Calculations on Ru substituting for Fe in Mg2FeTaO6 in R3 (1 in 4) with SOGGA (remark: not the ground state; doubtful: it includes the strain energy of another functional's geometry) yield a substitution energy of 1.59 eV.
With DFT (r2SCAN), we obtain for the (101) surface of PdS in P42/mmc (9.1 Å film) an electron affinity of 5.23 eV.
Calculations on a (010)-oriented slab of PdNiSn (about 9 Å thick (on the ordered crystal's own axes)) with vdW-DF-cx yield a work function of 4.47 eV.
Calculations on a (10-10)-oriented slab of Cu5Al (about 8 Å thick ({11-20} on the underlying hexagonal axes)) with hybrid DFT (HSE06) yield a computed band gap of 0.00 eV.
With DFT (r2SCAN), we obtain for gold at the copper position in a sheet of Cu2CrS4 (1 in 8) an ionization potential of 5.48 eV.
Experimentally, Sr3Ti2O7 (I4/mmm) has a band gap of 3.14 eV (powder, UV-visible diffuse reflectance). Calculations on n = 2 Ruddlesden–Popper Sr3Ti2O7 with DSH yield a computed widest gap near the Fermi level of 4.534 eV and a computed gap between filled and empty levels of 4.534 eV.
Calculations on a (001)-oriented slab of MgZr (about 10 Å thick ({100} on the underlying cubic axes), with Ag for the outermost Mg) with EV93 (remark: doubtful) yield a density of states within about 0.2 eV of the Fermi level of 0.473 states/eV per atom.
With hybrid DFT (HSE06), we obtain for the (11-20) SrOs2O6 surface in #162 (10.6 Å film) (remark: doubtful: the cells may differ in a second way, such as a distortion that only some of them made, so their differences needn't come from the stated change) a computed smallest direct gap of 0.369 eV.